Re3Rh (#194) by r²SCAN → E_f -0.17 eV/atom
V3Zn (Pm-3n) by r²SCAN → E_f -0.02 eV/atom
LuZnGaO4 (P2/m) by r²SCAN → E_f -2.58 eV/atom
V4O7 (tetravanadium heptoxide) (#2) by r²SCAN → E_f -2.67 eV/atom [experiment: formation enthalpy = -631 kcal/mol (298 K)]
Li3Ni4TiO8 (C2/m) by r²SCAN → E_f -1.88 eV/atom
Cu2MgSnTe4 (#121) by r²SCAN → E_f -0.39 eV/atom
Ti3GaC (#63) by r²SCAN → E_f -0.76 eV/atom
SrAu5Zn (#119) by r²SCAN → E_f -0.45 eV/atom
KSrCu2Te4 (#107) by r2SCAN+rVV10 → E_f -0.78 eV/atom
anti-Ruddlesden-Popper Ca4Sb2O by r²SCAN → E_f -1.86 eV/atom
LaCu7O12 (#204) by r2SCAN+U → E_f -0.98 eV/atom
Ti2InN (#194) by r²SCAN → E_f -1.22 eV/atom
orthorhombic LaFeO3 (Pnma) by r²SCAN → E_f -2.79 eV/atom [experiment: formation enthalpy = -1351 kJ/mol (compiled experimental thermochemistry)]
TiNi3Al2 (#164) by r²SCAN → E_f -0.64 eV/atom
Zn2GeTe4 (I-4) by r2SCAN+rVV10 → E_f -0.31 eV/atom
ordered CdSn0.5Ge0.5P2 (#82) by HSE → E_f -0.16 eV/atom